DFT results

manganese iron tantalum oxide Mn2FeTaO6 (R3); PBE+U; unit-cell parameter a 5.319 Å; lattice constant c 14.09 Å
chromium bromide CrBr2 (P42/mnm); PBE+D3(BJ); unit-cell parameter a 6.309 Å; lattice constant c 3.795 Å; D_calc 4.656 g/cm^3; ⟨dNN⟩ 2.571 Å; minimum pair distance r_min around Cr sites 2.571 Å [expt.: CrBr2 (monoclinic, C2/m): density = 4.36 g/cm³]
Ag3VO4 (C2/c), +3% biaxial strain in the (001) plane; r²SCAN; unit-cell parameter a 10.38 Å; length of lattice vector b 5.137 Å; lattice constant c 9.966 Å; D_calc 6.117 g/cm^3; ⟨dNN⟩ 1.904 Å; min. O–1NN distance 1.714 Å [expt.: Ag3VO4 (C2/c): a = 10.176, b = 4.978, c = 10.214 Å (single crystal, 100 K, single-crystal X-ray diffraction, on the paper's own axes)]
mercury barium copper oxide HgBa2CuO4 (P4/mmm), (001)-plane biaxial strain: -1.5%; LDA; unit-cell parameter a 3.745 Å; lattice constant c 9.527 Å; D_calc 7.490 g/cm^3; ⟨dNN⟩ 2.100 Å; min. O–1NN distance 1.873 Å; longest O–neighbour distance in the first coordination sphere 1.954 Å [expt.: unstrained HgBa2CuO4 (P4/mmm): a = 3.885, c = 9.526 Å]